Lattice constant c, by material and method

chalcopyrite CuTlS2 (I-42d). Calculations give 11.26 Å with r2SCAN. Experiment gives 11.16 Å (chalcopyrite, 298 K) and 11.17 Å (chalcopyrite, 298 K).

SrSm2Al2O7 (I4/mmm). Calculations give 19.72 Å with PBEsol. Measurements give 19.876 Å (Ruddlesden-Popper n=2) and 19.88 Å (X-ray diffraction).

Cs2TiGe3O9 (P63/m). Calculations give 10.55 Å with PBE. In the lab it is 10.36 Å (diffraction).

Sr2Pb3 (P4/mbm). Calculations give 5.025 Å with PBE. In the lab it is 4.883 Å (293 K, diffraction).

rhombohedral Al4C3 (R-3m). Calculations give 24.77 Å with LDA, 25.12 Å with PBE, 24.99 Å with PBEsol, 24.94 Å with HSE06 and 24.92 Å with r2SCAN. Measurements give 24.98 Å (D7_1 type) and 24.89 Å (X-ray diffraction).

Sc6RhTe2 (P-62m). Calculations give 3.73 Å with PBEsol. In the lab it is 3.808 Å (polycrystal, 295 K, powder X-ray diffraction).

BaAg2SiS4 (I-42m). Calculations give 8.138 Å with HSE06. Experiment gives 7.996 Å (tetragonal) and 8.009 Å (single crystal, 277 K, single-crystal XRD).

UNTe (P4/nmm). Calculations give 8.512 Å with rVV10. In the lab it is 7.617 Å (diffraction), 7.495 Å (diffraction) and 7.63 Å (PbFCl type, X-ray diffraction).

Th2SbN2 (I4/mmm). Calculations give 13.9 Å with r2SCAN. Measurements give 13.57 Å (X-ray diffraction).

AuOCl (R-3). Calculations give 6.483 Å with HSE06. In the lab it is 6.376 Å (diffraction).

LaRhAsO (P4/nmm). Calculations give 8.625 Å with r2SCAN. In the lab it is 8.469 Å.

ThOS (P4/nmm). Calculations give 6.842 Å with RPBE, 6.649 Å with LDA, 6.696 Å with PBEsol, 6.913 Å with BLYP, 6.772 Å with r2SCAN, 6.749 Å with HSE06, 6.787 Å with PBE and 6.753 Å with PBE0. Measurements give 6.73 Å (PbFCl type), 6.746 Å (PbFCl type), 6.747 Å (tetragonal) and 6.747 Å (100 K, diffraction).

KSmO2 (R-3m). Calculations give 18.4 Å with PBEsol. Experiment gives 18.55 Å (α-NaFeO2 type, X-ray powder diffraction).

NaNiAsO4 (R-3). Calculations give 26.4 Å with r2SCAN, 26.45 Å with HSE06 and 26.67 Å with PBE+U. In the lab it is 26.47 Å.

YNi2B2C (I4/mmm). Calculations give 10.52 Å with BLYP, 10.09 Å with HSEsol, 10.16 Å with HSE06, 10.38 Å with r²SCAN+rVV10, 10.11 Å with r²SCAN0, 10.36 Å with rev-vdW-DF2, 10.4 Å with r2SCAN and 10.49 Å with revPBE. Measurements give 10.53 Å (body-centred tetragonal, single crystal), 10.538 Å (300 K) and 10.553 Å (100 K).

trigonal Cs3Sb2Cl9 (P-3m1). Calculations give 9.387 Å with HSE06, 9.494 Å with PBE and 9.32 Å with r2SCAN. In the lab it is 9.345 Å.